First-principles data

- YSc2Al3N6 (space group C2): GGA-PBE (remark: doubtful: it includes the strain energy of another functional's geometry) formation energy -1.34 eV per atom
- Rb2BrI (space group P4/mmm): HSE06@PBE calculated lowest direct bandgap 4.310 eV
- MgGe2HfO5 (space group P3m1): r2SCAN+rVV10 a 3.188 Å, mass per unit volume 5.263 g cm⁻³, average nearest-neighbour interatomic distance 2.011 Å
- BiOI, sheet, +3% uniaxial strain along a shortest lattice vector, other dimensions held: GGA-PBE E_strained − E_unstrained 6.128 meV per atom, uniaxial stress as force per unit width (positive for tension) 2.280 N/m
- zinc-blende GaP, under biaxial strain of -2% in the (001) plane: revPBE calculated energy band gap 1.50 eV [measured: GaP (F-43m): band gap = 2.24 eV (p-type)]
- orthorhombic GeS (space group Cmcm): DFT-LDA cell volume per atom 18.5 Å^3/atom [measured: GeS (Pnma): volume = 20.48 Å³/atom (diffraction)]
- A-type Lu2O3 (space group P-3m1), -1.5% biaxial strain in the (0001) plane: LAK calculated lowest direct bandgap 4.513 eV [measured: unstrained Lu2O3 (Ia-3): band gap = 5.79 eV (optical spectra)]
- rhombohedral Bi2Se3 (space group R-3m), at 6 GPa: DFT-LDA calculated energy band gap 0.00 eV [measured: Bi2Se3 (trigonal layered, R-3m) at ambient pressure: band gap = 0.2 eV (optical measurement)]
- orthorhombic ordered Mg0.625Cd0.375S (space group P222): GGA-PBEsol a 5.694 Å, unit-cell edge length b 5.726 Å, c 11.45 Å, mass per unit volume 3.182 g cm⁻³, average nearest-neighbour interatomic distance 2.459 Å
- monoclinic ordered PtNiGe0.75Si1.25 (space group Pm): GGA-PBEsol a 5.415 Å, unit-cell edge length b 3.500 Å, c 11.72 Å, mass per unit volume 10.27 g cm⁻³, average nearest-neighbour interatomic distance 2.358 Å, cell angle beta (conventional cell) 90.29 degrees
- rhombohedral ordered Ge0.7Si0.3 (space group R3m), under biaxial strain of +0.8% in the (10-10) plane: GFN1-xTB (tight binding) calculated energy band gap 0.21 eV
- trigonal SnPt2S3Se3 (space group P3m1): rev-vdW-DF2 cell volume per atom 21.1 Å^3/atom
- δ-Ni5Ga3, -1% [001] uniaxial strain: GGA-PBEsol cell volume per atom 11.4 Å^3/atom [measured: unstrained Ni5Ga3 (Cmmm): volume = 11.92 Å³/atom (diffraction)]
- hexagonal AuMg4As3 (space group P-6m2): PET-OMAD-S (machine-learned potential) (remark: without LO-TO splitting) highest optical phonon frequency at Γ 299 1/cm
- trigonal ordered W0.5Mo0.5N (space group P3m1): GGA-PBEsol (remark: doubtful: it includes the strain energy of another functional's geometry) formation energy -0.27 eV per atom
- GeSi3O8 (space group C2/m), -2.4% biaxial strain in the (001) plane: rigid-ion Morse (force field) cell volume per atom 8.4 Å^3/atom
- monoclinic PtPdAuCd (space group P2/m), under biaxial strain of -1.5% in the (001) plane: GGA-PBEsol cell volume per atom 15.9 Å^3/atom
- ScTaGa2As2 (space group F222): GGA-PBE (remark: doubtful: it includes the strain energy of another functional's geometry) formation energy -0.38 eV per atom
- cubic perovskite KNiF3 (space group Pm-3m), -1.5% biaxial strain in the (001) plane: SevenNet-l3i5 (machine-learned potential) cell volume per atom 13.3 Å^3/atom
- wurtzite Si0.5Ge0.5 (space group P63mc), -1.5% [11-20] uniaxial strain: Tersoff (force field) softest optical mode frequency at q = 0 (negative if unstable) 126.6 1/cm
- trigonal InAlCO (space group P3m1): GGA-PBEsol (remark: doubtful: the average over energy may be far from the value at the Fermi level itself, and can even change the other way) electronic density of states near the Fermi level (within about 0.2 eV) 0.142 states/eV per atom
- monoclinic ordered Al0.5Ga1.5NSb (space group Cm): WC calculated energy band gap 0.00 eV
- Ti4CN3 (space group Pmmm), at 9 GPa: GGA-PBEsol maximum first-shell C–neighbour separation r_max 2.107 Å, relative volume variation -2.856 %
- orthorhombic ordered TaSi0.5Ge0.5 (space group Pmmm): PET-OMAD-S (machine-learned potential) softest optical mode frequency at q = 0 (negative if unstable) -103.5 1/cm